Relaxed structures from a DFT study of K on Nb's site in Nb2O5 (C2/c)

They can include metastable forms and reference structures, such as a clean host or a free molecule. Learned potentials proposed many of the starting structures, and made any amorphous part.

A periodic cell (KNb19O50, charge -4), relaxed in r2SCAN with forces of up to 0.42 eV/Å left:
70
Lattice="6.3972 -7.3394 0.0298 -7.8231 -2.4465 5.3619 -4.9713 -7.3394 -5.4214" pbc="T T T"
O 0.544 -14.692 -4.647
Nb -0.785 -13.505 -4.166
Nb -3.551 -11.068 -4.022
K -3.837 -6.317 -3.934
O -1.67 -10.188 -3.426
O -1.802 -15.025 -3.345
O 2.078 -11.565 -2.903
O -4.202 -9.475 -2.905
O -0.549 -12.602 -2.539
O -7.07 -10.043 -2.526
O -0.734 -7.619 -2.485
O -3.149 -11.851 -2.084
O 3.196 -9.302 -1.901
O -3.227 -7.061 -1.703
O -6.022 -12.568 -1.404
Nb -1.41 -11.111 -1.394
Nb -7.814 -8.491 -1.368
O -5.997 -7.809 -1.383
Nb 2.061 -6.02 -1.425
Nb -4.325 -13.583 -1.284
Nb 2.133 -10.897 -1.298
O 0.318 -10.209 -1.287
Nb -4.229 -8.607 -1.275
Nb -1.502 -6.094 -1.312
O 0.298 -5.322 -1.252
O -8.755 -11.937 -0.822
O 3.776 -6.902 -0.79
O -2.42 -14.314 -0.651
O -2.506 -4.557 -0.658
O -5.076 -15.011 -0.62
O -2.406 -9.499 -0.647
O 1.395 -7.64 -0.246
O -4.975 -5.176 -0.213
O 1.448 -2.762 -0.169
O -4.921 -10.113 -0.118
O -7.743 -9.489 0.149
O -1.418 -2.35 0.112
O -7.776 -14.407 0.165
O -1.375 -11.99 0.19
O -1.383 -7.075 0.253
O -10.157 -10.355 0.501
O -3.939 -12.624 0.694
O 2.415 -5.276 0.661
O -3.956 -7.746 0.758
O -3.928 -2.754 0.779
O -6.735 -11.769 1.269
Nb -8.577 -11.029 1.32
Nb -2.121 -8.668 1.334
Nb -4.982 -6.153 1.334
Nb -4.975 -11.118 1.44
O -0.333 -9.353 1.411
Nb 1.407 -8.495 1.364
O -6.749 -6.879 1.38
Nb -8.576 -6.141 1.434
O -0.36 -4.42 1.381
Nb -2.172 -3.711 1.376
O -3.119 -5.301 1.985
O -3.153 -10.142 2.082
O -9.436 -7.635 2.133
O -5.782 -9.486 2.42
O 0.751 -6.928 2.378
O -5.596 -4.64 2.49
O -2.132 -7.642 2.865
O -8.534 -5.061 2.896
O -4.665 -6.975 3.369
O -4.626 -2.068 3.389
O -0.984 -10.251 3.951
Nb -2.747 -6.093 4.024
Nb -5.622 -3.613 4.062
Nb -2.806 -10.826 4.228

A periodic cell (KNb19O50, charge -2), relaxed in r2SCAN with forces of up to 0.56 eV/Å left:
70
Lattice="6.3972 -7.3394 0.0298 -7.8231 -2.4465 5.3619 -4.9713 -7.3394 -5.4214" pbc="T T T"
Nb -3.533 -11.022 -4.091
Nb -0.638 -13.559 -4.022
O -5.593 -7.206 -3.925
O -1.716 -10.194 -3.379
O -1.861 -14.991 -3.287
O 1.962 -11.739 -2.868
O -4.238 -9.517 -2.909
O -7.065 -10.012 -2.532
O -0.708 -7.629 -2.492
O -0.672 -12.496 -2.449
O -3.239 -11.86 -2.09
O 3.197 -9.378 -1.962
O -3.246 -6.984 -1.892
O -4.939 -14.967 -1.519
Nb -1.309 -10.971 -1.381
Nb -4.243 -8.506 -1.378
Nb -1.514 -6.1 -1.389
O -6.023 -12.57 -1.334
Nb 2.188 -10.97 -1.334
Nb -7.836 -8.486 -1.347
O -6.052 -7.808 -1.269
Nb 2.099 -6.003 -1.253
O 0.337 -5.36 -1.282
O 0.379 -10.157 -1.202
Nb -4.214 -13.151 -1.135
O -8.797 -11.995 -0.787
O -2.442 -9.429 -0.711
O -2.458 -4.523 -0.656
O -2.509 -14.315 -0.591
O 3.926 -6.976 -0.628
O 1.376 -2.795 -0.257
O -4.927 -10.086 -0.163
O -4.978 -5.174 -0.196
O 1.422 -7.589 -0.086
O -7.654 -14.501 0.162
O -1.501 -11.937 0.169
O -7.795 -9.503 0.166
O -1.398 -7.069 0.187
O -1.422 -2.212 0.173
O -10.215 -10.407 0.528
O -3.955 -7.713 0.688
O 2.431 -5.234 0.695
O -4.037 -12.663 0.76
K -11.459 -8.368 0.806
O -3.922 -2.796 0.766
O -6.753 -11.774 1.286
Nb -8.595 -11.028 1.312
Nb -2.13 -8.634 1.282
Nb -4.922 -6.137 1.344
Nb -5.051 -10.958 1.442
Nb 1.462 -8.64 1.406
O -6.704 -6.886 1.381
Nb -8.47 -6.158 1.399
O -0.333 -4.452 1.387
Nb -2.103 -3.709 1.387
O -0.349 -9.34 1.452
O -3.158 -10.134 2.031
O -3.118 -5.259 2
O -9.404 -7.605 2.108
O -5.637 -4.634 2.497
O -5.743 -9.497 2.551
O 0.594 -7.069 2.644
O -2.205 -7.598 2.797
O -8.467 -5.065 2.873
O -4.645 -6.994 3.413
O -4.614 -2.121 3.4
Nb -2.829 -10.929 4.081
O -1.038 -10.201 4.128
Nb -2.783 -6.138 4.057
Nb -5.667 -3.639 4.068

A periodic cell (KNb19O50), relaxed in r2SCAN with forces of up to 0.45 eV/Å left:
70
Lattice="6.3972 -7.3394 0.0298 -7.8231 -2.4465 5.3619 -4.9713 -7.3394 -5.4214" pbc="T T T"
Nb -0.619 -13.591 -4.061
Nb -3.505 -10.971 -4.112
O -5.559 -7.205 -3.953
O -1.695 -10.195 -3.368
O -1.922 -14.953 -3.279
O 1.986 -11.772 -2.857
O -4.232 -9.482 -2.911
O -0.648 -12.54 -2.45
O -7.125 -10.012 -2.503
O -0.702 -7.626 -2.442
O -3.218 -11.798 -2.059
O 3.209 -9.376 -1.987
O -3.243 -6.991 -1.823
Nb -1.204 -11.036 -1.426
Nb -7.87 -8.505 -1.352
Nb -4.311 -8.484 -1.385
Nb -1.51 -6.105 -1.36
O -5.999 -12.676 -1.315
Nb 2.231 -10.998 -1.332
O -6.1 -7.768 -1.291
O 0.353 -5.345 -1.268
Nb -4.164 -13.077 -1.188
O 0.433 -10.156 -1.189
Nb 2.086 -6.021 -1.229
O -8.769 -11.921 -0.733
O -2.391 -9.441 -0.729
O -2.687 -14.377 -0.602
O 3.927 -6.99 -0.604
O -2.432 -4.511 -0.611
O 1.379 -2.813 -0.301
O -4.897 -10.055 -0.16
O -4.948 -5.186 -0.181
O 1.436 -7.603 -0.122
O -1.499 -11.967 0.133
O -7.675 -14.485 0.184
O -7.827 -9.454 0.197
O -1.382 -7.031 0.247
O -1.424 -2.223 0.198
O -10.252 -10.4 0.556
O -4.043 -12.638 0.728
K -11.446 -8.279 0.694
O 2.427 -5.209 0.704
O -3.895 -7.711 0.753
O -3.92 -2.807 0.786
Nb -2.141 -8.748 1.061
O -6.765 -11.732 1.275
Nb -8.616 -10.983 1.342
O -0.364 -9.323 1.413
Nb 1.482 -8.654 1.378
O -6.712 -6.867 1.368
Nb -8.502 -6.159 1.398
Nb -4.933 -6.132 1.367
Nb -2.079 -3.742 1.412
Nb -5.069 -10.946 1.453
O -0.301 -4.424 1.456
O -3.059 -5.31 2.045
O -3.133 -10.069 2.066
O -9.414 -7.599 2.142
O -5.732 -9.471 2.548
O -5.577 -4.645 2.531
O 0.507 -7.079 2.666
O -1.785 -7.633 2.949
O -8.467 -5.057 2.856
O -4.504 -7.059 3.4
O -4.696 -2.07 3.42
O -0.51 -7.829 3.482
Nb -2.846 -10.96 4.096
O -1.056 -10.212 4.134
Nb -2.867 -6.08 4.11
Nb -5.699 -3.615 4.09

A periodic cell (KNb19O50, charge +2), relaxed in r2SCAN with forces of up to 0.61 eV/Å left:
70
Lattice="6.3972 -7.3394 0.0298 -7.8231 -2.4465 5.3619 -4.9713 -7.3394 -5.4214" pbc="T T T"
O -2.589 -8.482 -4.684
Nb -1.153 -13.421 -4.318
Nb -3.402 -10.525 -4.137
O -1.52 -10.354 -3.414
O -1.746 -15.059 -3.323
O -4.355 -9.362 -2.935
O 1.768 -11.982 -2.788
O 0.891 -13.097 -2.612
O -0.505 -12.648 -2.526
O -7.104 -10.12 -2.547
O -0.757 -7.718 -2.502
O -3.054 -11.826 -2.215
O 3.215 -9.526 -2.039
O -3.288 -6.996 -1.893
O -5.92 -12.413 -1.552
Nb -7.803 -8.677 -1.489
Nb -3.948 -13.291 -1.441
Nb -1.541 -6.162 -1.429
Nb 2.028 -6.093 -1.435
O 0.296 -5.432 -1.426
Nb -1.348 -10.891 -1.324
O 0.427 -10.179 -1.271
Nb -4.304 -8.466 -1.28
O -6.103 -7.823 -1.274
Nb 2.206 -10.875 -1.148
O -8.724 -12.029 -0.822
O -2.545 -14.418 -0.681
O -2.447 -9.455 -0.714
O -5.84 -13.573 -0.595
O 3.954 -7.064 -0.616
O -2.406 -4.526 -0.642
O 1.322 -3.016 -0.522
O -4.954 -10.113 -0.226
O -4.909 -5.205 -0.197
O 1.467 -7.594 -0.122
O -1.381 -12.038 0.065
O -7.81 -14.64 0.19
O -8.007 -9.539 0.156
O -1.417 -7.074 0.185
O -1.412 -2.175 0.187
O -3.859 -12.615 0.632
K -11.528 -8.552 0.686
O -3.935 -7.771 0.698
O 2.29 -5.187 0.653
O -3.952 -2.825 0.701
O -6.687 -11.842 1.284
Nb -8.456 -11.08 1.292
Nb -4.917 -11.092 1.309
O -0.355 -9.399 1.307
Nb -2.128 -8.619 1.305
Nb -8.504 -6.252 1.336
Nb -4.936 -6.162 1.348
Nb -1.959 -3.835 1.295
Nb 1.385 -8.624 1.395
O -6.695 -6.935 1.353
O -0.179 -4.29 1.401
O -3.157 -10.152 2.026
O -3.034 -5.352 1.999
O -9.496 -7.641 2.055
O -5.595 -4.646 2.437
O -5.733 -9.6 2.458
O 0.708 -7.095 2.592
O -8.441 -5.123 2.812
O -2.016 -7.701 2.883
O -4.565 -7.082 3.381
O -4.732 -2.13 3.393
Nb -2.738 -11.032 3.997
Nb -2.754 -6.209 3.986
Nb -5.617 -3.762 4.054
O -0.999 -10.25 4.18

A periodic cell (KNb19O50, charge +2, atomic moments summing to 1.7 μB), relaxed in r2SCAN with forces of up to 0.20 eV/Å left:
70
Lattice="6.3972 -7.3394 0.0298 -7.8231 -2.4465 5.3619 -4.9713 -7.3394 -5.4214" pbc="T T T"
O -2.594 -8.475 -4.718
Nb -3.412 -10.509 -4.152
Nb -1.148 -13.352 -4.131
O -1.557 -10.33 -3.428
O -1.757 -15.117 -3.338
O 1.46 -13.051 -3.014
O 1.977 -11.934 -2.996
O -4.403 -9.323 -2.997
O -7.099 -10.127 -2.498
O -0.751 -7.717 -2.509
O -0.847 -12.646 -2.449
O -3.24 -11.657 -2.131
O 3.176 -9.536 -2.01
O -3.252 -7.028 -1.859
O -5.966 -12.424 -1.514
Nb -7.781 -8.628 -1.473
Nb -3.96 -13.17 -1.355
Nb -1.317 -10.983 -1.353
O 0.477 -10.299 -1.382
Nb -1.497 -6.17 -1.408
Nb 2.075 -6.119 -1.383
O 0.328 -5.457 -1.381
Nb -4.263 -8.515 -1.305
O -6.066 -7.806 -1.311
Nb 2.255 -10.793 -0.893
O -8.741 -12.054 -0.847
O -2.548 -14.38 -0.691
O -2.432 -9.472 -0.742
O -5.871 -13.597 -0.596
O 3.898 -7.084 -0.621
O -2.42 -4.539 -0.615
O 1.331 -3.043 -0.549
O -4.912 -5.246 -0.295
O -4.96 -10.121 -0.198
O 1.427 -7.619 -0.09
O -1.429 -12.006 0.13
O -7.836 -14.697 0.167
O -8.018 -9.513 0.157
O -1.407 -7.104 0.193
O -1.45 -2.206 0.21
K -11.202 -8.512 0.308
O -3.903 -12.64 0.666
O -3.938 -7.794 0.695
O 2.278 -5.185 0.723
O -3.982 -2.789 0.806
O -6.718 -11.856 1.27
Nb -8.486 -11.067 1.274
O -0.35 -9.431 1.319
Nb -2.132 -8.681 1.274
O -6.693 -6.924 1.336
Nb -4.927 -6.187 1.29
Nb -4.966 -11.083 1.352
Nb -8.5 -6.231 1.39
O -0.168 -4.32 1.404
Nb -1.928 -3.838 1.361
Nb 1.303 -8.48 1.517
O -3.177 -10.179 2.039
O -3.047 -5.363 1.979
O -9.497 -7.647 2.08
O -5.589 -4.656 2.367
O -5.758 -9.6 2.483
O 0.677 -7.019 2.645
O -2.035 -7.714 2.838
O -8.477 -5.128 2.848
O -4.58 -7.091 3.364
O -4.754 -2.128 3.441
Nb -2.787 -6.255 3.971
Nb -5.627 -3.816 3.998
Nb -2.797 -10.985 4.054
O -7.413 -2.955 4.146

A periodic cell (KNb19O50, charge +4), relaxed in r2SCAN with forces of up to 0.62 eV/Å left:
70
Lattice="6.3972 -7.3394 0.0298 -7.8231 -2.4465 5.3619 -4.9713 -7.3394 -5.4214" pbc="T T T"
Nb -0.951 -13.276 -4.175
Nb -3.593 -10.763 -4.011
O -6.47 -8.148 -3.983
O -1.763 -15.021 -3.356
O -1.68 -10.22 -3.352
O -4.242 -9.291 -2.963
O 2.056 -11.771 -2.834
O -0.633 -12.578 -2.503
O -7.154 -10.13 -2.446
O -0.731 -7.634 -2.403
O -3.232 -11.806 -2.082
O 3.245 -9.344 -2.007
O -3.262 -6.924 -1.772
Nb -1.529 -5.974 -1.544
Nb -1.215 -10.981 -1.412
O -6.101 -7.734 -1.365
O -5.985 -12.741 -1.321
Nb 2.265 -10.974 -1.322
Nb -7.864 -8.592 -1.303
Nb -4.343 -8.413 -1.284
Nb 2.044 -6.092 -1.345
O 0.346 -5.346 -1.323
Nb -4.136 -13.139 -1.219
O 0.445 -10.179 -1.186
O -2.664 -14.42 -0.655
O -8.772 -11.989 -0.72
O -2.348 -9.417 -0.733
O 3.96 -6.948 -0.654
O -2.31 -4.368 -0.601
O 1.367 -2.817 -0.294
O -4.923 -10.072 -0.232
O 1.482 -7.603 -0.115
O -4.845 -5.159 -0.125
O -1.469 -12.006 0.102
O -7.556 -14.587 0.205
O -1.339 -6.917 0.233
O -7.761 -9.463 0.264
O -10.2 -10.408 0.538
O -1.471 -1.732 0.524
O -4 -12.627 0.696
O -3.917 -7.738 0.727
O 2.403 -5.188 0.73
K -11.676 -8.513 0.835
O -3.801 -2.773 0.778
Nb -2.02 -8.476 0.937
O -6.781 -11.806 1.239
Nb -5.103 -11.015 1.344
Nb 1.426 -8.723 1.346
O -6.73 -6.891 1.334
Nb -8.593 -10.987 1.376
O -0.358 -9.391 1.352
Nb -8.479 -6.099 1.369
Nb -4.972 -6.149 1.392
O -0.307 -4.346 1.436
Nb -2.141 -3.867 1.466
O -3.124 -10.005 1.971
O -9.451 -7.603 2.062
O -3.009 -5.434 2.1
O -5.763 -9.518 2.464
O -5.541 -4.65 2.53
O 0.584 -7.088 2.563
O -8.452 -5.095 2.902
O -1.681 -7.716 2.988
O -4.498 -7.104 3.407
O -4.67 -2.08 3.383
O -0.383 -7.856 3.461
Nb -2.875 -10.725 3.677
Nb -2.845 -6.106 4.11
Nb -5.685 -3.635 4.096
O -1.081 -10.253 4.208

A periodic cell (KNb19O50, charge +4, atomic moments summing to 1.7 μB), relaxed in r2SCAN with forces of up to 0.41 eV/Å left:
70
Lattice="6.3972 -7.3394 0.0298 -7.8231 -2.4465 5.3619 -4.9713 -7.3394 -5.4214" pbc="T T T"
Nb -1.058 -13.359 -4.099
O -5.86 -8.115 -4.143
Nb -3.597 -10.785 -3.999
O -1.899 -14.946 -3.283
O -1.683 -10.217 -3.347
O -4.193 -9.342 -2.885
O 2.077 -11.788 -2.797
O -0.626 -12.561 -2.494
O -7.141 -10.062 -2.513
O -0.732 -7.623 -2.413
O -3.225 -11.828 -2.074
O 3.246 -9.336 -2.03
O -3.262 -6.916 -1.786
Nb -1.55 -5.965 -1.586
Nb -1.206 -10.962 -1.425
Nb -7.883 -8.567 -1.353
O -6.104 -7.733 -1.423
O 0.35 -5.338 -1.353
O -6.019 -12.764 -1.285
Nb 2.28 -10.958 -1.294
Nb 2.03 -6.104 -1.343
Nb -4.157 -13.142 -1.223
O 0.455 -10.17 -1.179
Nb -4.347 -8.404 -1.247
O -8.82 -12.022 -0.698
O -2.335 -9.399 -0.735
O -2.69 -14.408 -0.629
O 3.98 -7.024 -0.586
O -2.296 -4.364 -0.581
O 1.308 -2.805 -0.27
O -4.952 -10.073 -0.236
O 1.468 -7.588 -0.101
O -4.831 -5.149 -0.094
O -1.472 -11.984 0.096
O -7.611 -14.647 0.244
O -7.8 -9.474 0.214
O -1.324 -6.876 0.224
O -1.107 -1.733 0.532
O -10.263 -10.412 0.556
O -4.023 -12.629 0.699
O -3.911 -7.734 0.722
O 2.374 -5.173 0.723
K -11.641 -8.412 0.761
O -3.743 -2.739 0.77
Nb -1.963 -8.443 0.916
O -6.825 -11.821 1.234
Nb -5.153 -11.037 1.325
O -6.745 -6.899 1.301
Nb -8.479 -6.077 1.332
Nb -8.634 -10.965 1.351
O -0.333 -9.355 1.361
Nb 1.482 -8.692 1.371
Nb -4.983 -6.167 1.404
O -0.331 -4.337 1.469
Nb -2.184 -3.926 1.489
O -3.131 -10 1.897
O -9.46 -7.584 2.049
O -3.033 -5.454 2.145
O -5.759 -9.537 2.464
O -5.568 -4.678 2.535
O 0.486 -7.139 2.639
O -8.47 -5.081 2.874
O -1.767 -7.727 2.987
O -4.515 -7.129 3.418
O -4.684 -2.106 3.398
O -0.468 -7.882 3.499
Nb -2.892 -10.686 3.581
O -1.085 -10.265 4.146
Nb -5.706 -3.653 4.088
Nb -2.861 -6.166 4.193

A periodic cell (KNb19O50, charge -3, atomic moments summing to 0.8 μB), relaxed in r2SCAN with forces of up to 0.23 eV/Å left:
70
Lattice="6.3972 -7.3394 0.0298 -7.8231 -2.4465 5.3619 -4.9713 -7.3394 -5.4214" pbc="T T T"
O 0.47 -14.795 -4.566
Nb -0.894 -13.389 -4.131
Nb -3.582 -11.005 -3.987
K -3.907 -6.367 -3.939
O -1.721 -15.029 -3.4
O -1.663 -10.189 -3.429
O 2.094 -11.61 -2.901
O -4.208 -9.431 -2.909
O -0.574 -12.581 -2.523
O -7.064 -10.036 -2.541
O -0.721 -7.624 -2.469
O -3.141 -11.816 -2.087
O 3.184 -9.316 -1.942
O -3.227 -7.04 -1.709
Nb 2.066 -6.035 -1.456
O -6.011 -12.607 -1.426
Nb -7.807 -8.524 -1.354
O -6.007 -7.79 -1.387
Nb -4.287 -13.601 -1.28
Nb -1.441 -11.05 -1.346
Nb 2.133 -10.916 -1.304
O 0.322 -10.222 -1.291
Nb -4.251 -8.564 -1.259
Nb -1.492 -6.093 -1.317
O 0.306 -5.324 -1.271
O -8.756 -11.957 -0.806
O 3.795 -6.901 -0.81
O -2.393 -14.325 -0.654
O -2.493 -4.547 -0.651
O -5.045 -15.018 -0.598
O -2.413 -9.462 -0.643
O 1.411 -7.639 -0.26
O -4.972 -5.178 -0.202
O 1.447 -2.736 -0.154
O -4.912 -10.112 -0.147
O -1.433 -2.328 0.106
O -7.693 -14.489 0.166
O -1.383 -11.984 0.199
O -7.714 -9.497 0.164
O -1.384 -7.063 0.258
O -10.132 -10.334 0.503
O -3.934 -12.637 0.674
O 2.397 -5.244 0.655
O -3.962 -7.736 0.76
O -3.926 -2.757 0.777
O -6.732 -11.785 1.245
Nb -8.569 -11.036 1.338
Nb -2.141 -8.638 1.338
Nb 1.39 -8.527 1.333
Nb -4.979 -11.126 1.405
O -0.349 -9.351 1.399
O -6.747 -6.879 1.393
Nb -8.58 -6.167 1.427
Nb -4.989 -6.135 1.357
O -0.363 -4.418 1.386
Nb -2.172 -3.719 1.369
O -3.121 -5.299 2.009
O -3.152 -10.145 2.061
O -9.457 -7.654 2.113
O -5.774 -9.499 2.391
O 0.872 -6.959 2.383
O -5.611 -4.625 2.509
O -2.128 -7.639 2.878
O -8.541 -5.069 2.882
O -4.661 -6.979 3.375
O -4.615 -2.071 3.387
O -1.017 -10.24 4.02
Nb -2.738 -6.09 4.032
Nb -5.633 -3.602 4.077
Nb -2.847 -10.849 4.157

A periodic cell (KNb19O50, charge -1, atomic moments summing to 0.9 μB), relaxed in r2SCAN:
70
Lattice="6.3972 -7.3394 0.0298 -7.8231 -2.4465 5.3619 -4.9713 -7.3394 -5.4214" pbc="T T T"
Nb -3.516 -10.981 -4.087
Nb -0.656 -13.547 -4.009
O -5.592 -7.178 -3.937
O -1.702 -10.2 -3.369
O -1.912 -14.998 -3.294
O 1.973 -11.777 -2.893
O -4.236 -9.497 -2.907
O -7.097 -10.023 -2.53
O -0.704 -7.636 -2.483
O -0.699 -12.506 -2.421
O -3.24 -11.793 -2.043
O 3.198 -9.381 -1.967
O -3.252 -6.988 -1.88
O -4.879 -14.947 -1.757
Nb -1.274 -10.957 -1.358
Nb 2.223 -11.008 -1.357
Nb -7.834 -8.509 -1.365
Nb -4.241 -8.509 -1.359
Nb -1.511 -6.129 -1.386
O -5.992 -12.69 -1.314
O -6.065 -7.812 -1.276
O 0.33 -5.35 -1.276
O 0.423 -10.17 -1.175
Nb 2.083 -5.988 -1.222
Nb -4.149 -13.06 -1.068
O -8.789 -11.968 -0.783
O -2.424 -9.421 -0.698
O -2.61 -14.35 -0.6
O 3.916 -6.981 -0.615
O -2.436 -4.528 -0.648
O 1.378 -2.809 -0.275
O -4.92 -10.104 -0.17
O -4.967 -5.197 -0.211
O 1.422 -7.614 -0.124
O -7.684 -14.499 0.179
O -1.511 -11.954 0.168
O -7.812 -9.489 0.166
O -1.402 -7.055 0.21
O -1.425 -2.218 0.186
O -10.237 -10.408 0.533
K -11.46 -8.327 0.707
O -3.951 -7.724 0.708
O 2.402 -5.231 0.712
O -3.907 -2.845 0.744
O -4.031 -12.628 0.796
O -6.761 -11.756 1.288
Nb -8.61 -11.02 1.307
Nb 1.493 -8.706 1.334
Nb -2.143 -8.637 1.295
Nb -4.929 -6.132 1.342
O -0.345 -9.309 1.446
O -6.708 -6.886 1.371
Nb -8.471 -6.158 1.425
O -0.307 -4.457 1.431
Nb -2.072 -3.743 1.385
Nb -5.081 -10.908 1.476
O -3.154 -10.134 2.045
O -3.104 -5.273 2.005
O -9.419 -7.605 2.108
O -5.75 -9.454 2.548
O -5.631 -4.633 2.485
O 0.623 -7.011 2.584
O -2.174 -7.618 2.842
O -8.457 -5.073 2.894
O -4.644 -6.99 3.425
O -4.651 -2.115 3.389
Nb -2.842 -10.93 4.095
O -1.042 -10.193 4.132
Nb -2.825 -6.149 4.068
Nb -5.682 -3.641 4.059

A periodic cell (KNb19O50, charge +1, atomic moments summing to 0.9 μB), relaxed in r2SCAN with forces of up to 0.61 eV/Å left:
70
Lattice="6.3972 -7.3394 0.0298 -7.8231 -2.4465 5.3619 -4.9713 -7.3394 -5.4214" pbc="T T T"
O -6.128 -8.065 -4.165
K -4.088 -6.328 -4.247
Nb -1.009 -13.445 -4.07
Nb -3.591 -10.882 -4.006
O -1.701 -10.21 -3.381
O -1.889 -14.982 -3.224
O 2.11 -11.694 -2.866
O -4.2 -9.39 -2.909
O -0.633 -12.559 -2.534
O -7.038 -10.146 -2.529
O -0.732 -7.644 -2.462
O -3.185 -11.859 -2.058
O 3.242 -9.319 -1.989
O -3.268 -6.945 -1.783
Nb -1.518 -6.047 -1.558
Nb -4.289 -13.335 -1.498
Nb -7.716 -8.733 -1.471
Nb -1.359 -10.934 -1.364
O -6.052 -7.737 -1.373
Nb 2.034 -6.122 -1.387
O -6.083 -12.79 -1.31
Nb 2.2 -10.908 -1.329
O 0.375 -10.186 -1.271
Nb -4.276 -8.486 -1.257
O 0.318 -5.373 -1.297
O -8.821 -12.057 -0.75
O -2.412 -9.417 -0.693
O 3.915 -6.932 -0.71
O -2.575 -14.421 -0.594
O -2.339 -4.373 -0.645
O -3.957 -14.95 -0.4
O -5 -10.082 -0.238
O 1.48 -7.653 -0.168
O 1.338 -2.79 -0.231
O -4.872 -5.13 -0.149
O -1.398 -12.008 0.125
O -7.618 -14.659 0.23
O -7.783 -9.52 0.167
O -1.399 -6.891 0.239
O -1.345 -1.721 0.394
O -10.202 -10.395 0.52
O -3.921 -12.549 0.677
O -3.969 -7.726 0.719
O 2.402 -5.233 0.719
O -3.806 -2.737 0.782
O -6.781 -11.834 1.218
Nb -2.035 -8.373 1.195
Nb -5.061 -11.097 1.303
Nb -8.591 -11.031 1.305
O -0.37 -9.385 1.341
O -6.803 -6.867 1.297
Nb -2.197 -3.917 1.326
Nb 1.386 -8.634 1.391
Nb -5.049 -6.155 1.354
Nb -8.568 -6.03 1.409
O -0.348 -4.399 1.455
O -3.143 -10.074 1.909
O -9.457 -7.57 2.099
O -3.099 -5.36 2.066
O -5.763 -9.539 2.432
O 0.609 -7.027 2.409
O -5.625 -4.659 2.512
O -2.123 -7.729 2.924
O -8.46 -5.078 2.976
O -4.639 -2.14 3.35
O -4.668 -7.048 3.389
Nb -2.85 -10.666 3.682
O -1.041 -10.172 4.133
Nb -2.875 -6.268 4.129
Nb -5.658 -3.643 4.085

A periodic cell (KNb19O50, charge +3, atomic moments summing to 0.9 μB), relaxed in r2SCAN with forces of up to 0.51 eV/Å left:
70
Lattice="6.3972 -7.3394 0.0298 -7.8231 -2.4465 5.3619 -4.9713 -7.3394 -5.4214" pbc="T T T"
Nb -0.951 -13.453 -4.117
O -6.107 -7.991 -4.128
Nb -3.559 -10.844 -4.042
O -1.667 -10.229 -3.357
O -2 -14.895 -3.235
O -4.192 -9.383 -2.926
O 2.096 -11.759 -2.82
O -0.576 -12.578 -2.531
O -7.128 -10.037 -2.489
O -0.731 -7.626 -2.417
O -3.197 -11.849 -2.089
O 3.24 -9.331 -2.005
O -3.265 -6.94 -1.786
Nb -1.537 -5.991 -1.527
Nb -1.194 -11.005 -1.441
O -6.099 -7.731 -1.372
O -5.992 -12.742 -1.296
Nb 2.277 -10.954 -1.305
Nb -7.878 -8.551 -1.341
Nb -4.343 -8.443 -1.31
Nb 2.054 -6.063 -1.337
O 0.338 -5.346 -1.312
Nb -4.139 -13.135 -1.203
O 0.449 -10.176 -1.185
O -8.789 -11.998 -0.716
O -2.343 -9.441 -0.746
O 3.929 -6.956 -0.685
O -2.698 -14.415 -0.596
O -2.3 -4.355 -0.595
O 1.359 -2.838 -0.297
O -4.935 -10.071 -0.227
O 1.451 -7.586 -0.118
O -4.835 -5.15 -0.127
O -1.462 -12.021 0.081
O -7.602 -14.618 0.216
O -7.797 -9.463 0.22
O -1.355 -6.925 0.232
O -1.323 -1.668 0.465
O -10.237 -10.426 0.557
O -4.007 -12.611 0.712
O -3.913 -7.738 0.717
O 2.446 -5.215 0.709
K -11.688 -8.507 0.828
O -3.78 -2.728 0.772
Nb -2.013 -8.52 0.926
O -6.789 -11.797 1.239
O -6.722 -6.883 1.327
Nb -8.613 -10.977 1.356
Nb -5.114 -11.002 1.358
O -0.351 -9.357 1.38
Nb 1.46 -8.662 1.368
Nb -4.952 -6.157 1.381
Nb -8.483 -6.112 1.363
O -0.305 -4.365 1.457
Nb -2.134 -3.832 1.461
O -3.129 -10.017 1.952
O -9.447 -7.603 2.077
O -3.017 -5.368 2.107
O -5.767 -9.503 2.469
O -5.564 -4.662 2.519
O 0.474 -7.143 2.673
O -8.467 -5.096 2.891
O -1.799 -7.72 2.978
O -4.507 -7.082 3.392
O -4.681 -2.11 3.412
O -0.514 -7.904 3.503
Nb -2.864 -10.725 3.68
Nb -5.672 -3.657 4.084
O -1.066 -10.258 4.157
Nb -2.84 -6.14 4.161
